Computed values

Task: estimate the SevenNet-0 (machine-learned potential) result for Na6O2BrI [P4/mmm].
Answer: energy of formation -1.38 eV per atom

Task: estimate the GGA-PBEsol result for W₂Mo₂BP [P2₁] (ε_[100] = +1%, uniaxial).
Answer: volume 13.9 Å³ per atom

Task: estimate the GGA-PBEsol result for SnSi₃CGe₃ [Pmm2].
Answer: volume 19.1 Å³ per atom

Task: estimate the HSE06 hybrid DFT result for BiMnTe3 [C2/m].
Answer: net moment 0.00 μB per atom

Q: What does GGA-PBEsol give for PbSrTi₂O₆ [Amm2] (lattice parameters set to BaSrTi₂O₆ values)?
A: The lowest optical phonon at the zone centre (negative if imaginary) is 15.11 cm⁻¹.

Task: estimate the GGA-PBE result for Li₂SrMgP₂O₈ [P3̄].
Answer: shear modulus (Hill average) 52.81 GPa, Young's modulus (Hill average) 132.3 GPa, elastic constant C11 167.3 GPa, elastic constant C12 60.74 GPa and elastic constant C13 51.60 GPa

Q: What does GGA-PBEsol give for Fe₂PtCo [Pmmm] (lattice parameters set to Fe₂PtPd values)?
A: The mean distance to the nearest neighbour is 2.587 Å and the mean distance from the Co site to its 12 nearest neighbours is 2.636 Å.

Q: What does PET-OMat-S (machine-learned potential) give for YIn₃O₆ [R3]?
A: The volume is 13.7 Å³ per atom.

Task: estimate the TPSS result for monoclinic InVO₄ [C2/m] (remark: doubtful: it includes the strain energy of another functional's geometry).
Answer: energy of formation -1.99 eV per atom

Measurements on NbAs (I41md) find a highest zone-centre phonon of 275 cm⁻¹ (body-centred tetragonal, non-centrosymmetric (C4v), single crystal, 300 K, Raman spectroscopy).
Task: estimate the GGA-PBEsol result for NbAs [I4₁md] (remark: without LO-TO splitting).
Answer: top optical phonon 269 cm⁻¹

Q: What does PET-OMAD-S (machine-learned potential) give for SnSi5Ge6 [Cm] (-1.2% uniaxial strain along [100])?
A: The volume is 22.1 Å³ per atom.

Q: What does PET-OMat-S (machine-learned potential) give for an isolated sheet of BiSBr (biaxially strained in plane by +0.75%) (remark: without LO-TO splitting)?
A: The top optical phonon is 236 cm⁻¹.

Task: estimate the HSE06@PBE result for defect chalcopyrite CdGa2Te4 [I-4] (-1% biaxial strain in the (100) plane).
Answer: calculated smallest direct gap 1.854 eV

Task: estimate the GGA-PBE result for ordered CuIn₀.₅Al₀.₅O₂ [C2/m] (ε_[010] = +1.6%, uniaxial).
Answer: calculated band gap 1.05 eV

Task: estimate the PBEsol+SOC result for an isolated sheet of Pt₃Te₂ (biaxially strained in plane by -2%) (remark: doubtful).
Answer: density of states within about 0.2 eV of the Fermi level 0.375 states/eV per atom

Q: What does GGA-PBE give for HfGeSi₂O₈ [C2]?
A: The mean electron mass is 0.63 electron masses.

Task: estimate the GGA-PBEsol result for CoNiGeSi [Pmm2] (+2.4% strain along the [001] axis, no transverse cell relaxation).
Answer: density of states within about 0.2 eV of the Fermi level 0.531 states/eV per atom, mean Fermi velocity 3.103 10⁵ m/s, energy relative to the unstrained cell 7.488 meV/atom and uniaxial stress, positive in tension 7.993 GPa

Task: estimate the PBE+D3(BJ) result for GaB₃N₃As [Pmm2].
Answer: volume 17.8 Å³ per atom

Q: What does SevenNet-l3i5 (machine-learned potential) give for VSe [Cmcm] (+2.25% [010]/[001] shear strain) (remark: doubtful: it relaxed to a cell whose proportions differ from the given one's by over 8%)?
A: The energy relative to the unstrained cell is 1.785 meV/atom and the shear stress is 1.425 GPa.

Task: estimate the PBE+D3 result for Ga4TeSe2S [R3m] (+2.4% biaxial strain in the (0001) plane) (remark: doubtful: the gap is so narrow that the bands may be inverted).
Answer: hole mass (harmonic mean over directions) 0.184 m_e

In the lab, Ge (Fd-3m) shows a shear modulus of 52 GPa (300 K), a Young's modulus of 131.1 GPa (298 K), a C11 of 128.9 GPa (single crystal, 300 K), a C12 of 48.3 GPa (single crystal, 298 K, adiabatic), a C44 of 67 GPa (single crystal, 293 K, ultrasonic) and a Poisson's ratio of 0.278 (close to -s12/s11, cube-axis value).
Task: estimate the GFN1-xTB (tight binding) result for α-Ge.
Answer: shear modulus (Hill average) 32.40 GPa, Young's modulus (Hill average) 84.09 GPa, elastic constant C11 103.5 GPa, elastic constant C12 52.16 GPa, elastic constant C44 37.85 GPa and Poisson's ratio (Hill average) 0.298

Task: estimate the PET-OMat-S (machine-learned potential) result for InBPAs [Ima2].
Answer: longitudinal speed of sound in a polycrystal 5.302 km/s, transverse speed of sound in a polycrystal 2.929 km/s and elastic Debye temperature 361.6 K

Q: What does rSCAN give for an isolated sheet of Al₂PBr?
A: The electron affinity is 4.29 eV.

Q: What does r2SCAN meta-GGA give for In3GaAlP2As3 [Cm]?
A: The volume is 24.9 Å³ per atom.

In the lab, Al2Cu (I4/mcm) at ambient pressure shows a volume of 14.96 Å³/atom (diffraction).
Q: What does GGA-PBEsol give for Al₂Cu [I4/mmm] (at a pressure of 9 GPa)?
A: The volume is 13.3 Å³ per atom.

Task: estimate the MACE-MPA-0 (machine-learned potential) result for Ba₃Ti₂SnO₉ [Pmm2].
Answer: energy of formation -2.92 eV per atom

Task: estimate the PBE+D3(BJ) result for SbB₅P₆ [Amm2].
Answer: energy of formation 0.43 eV per atom

Q: What does GGA-PBEsol give for ordered Sn₀.₅Si₀.₅HfO₄ [Cmm2]?
A: The volume is 11.2 Å³ per atom.

Q: What does r2SCAN meta-GGA give for AuAgPb₃ [C2] (ε_[001] = -3%, uniaxial)?
A: The volume is 26.4 Å³ per atom.

Task: estimate the SevenNet-0 (machine-learned potential) result for ordered Si₀.₁Ge₀.₉ [R3m] (remark: without LO-TO splitting).
Answer: top optical phonon 315 cm⁻¹

Q: What does PBE+D3(BJ) give for Zn₃S₂Se [P3m1]?
A: The volume is 20.9 Å³ per atom.

Q: What does GGA-PBEsol give for LaYAl₂O₆ [I4̄2m] (biaxially strained by +2.4% in the (001) plane) (remark: doubtful)?
A: The hole mass (harmonic mean over directions) is 2.165 m_e.